{"compound": "SiC", "space_group": "No. 51", "method": "PBE", "remark": "without LO-TO splitting", "highest zone-center phonon frequency [cm⁻¹]": 1042, "measured": "SiC (3-layer polytype, F-43m): highest zone-centre phonon = 795 cm⁻¹ (Raman)"}
{"compound": "CdSn3Te4", "space_group": "P-43m", "method": "LDA", "remark": "without LO-TO splitting", "highest zone-center phonon frequency [cm⁻¹]": 136}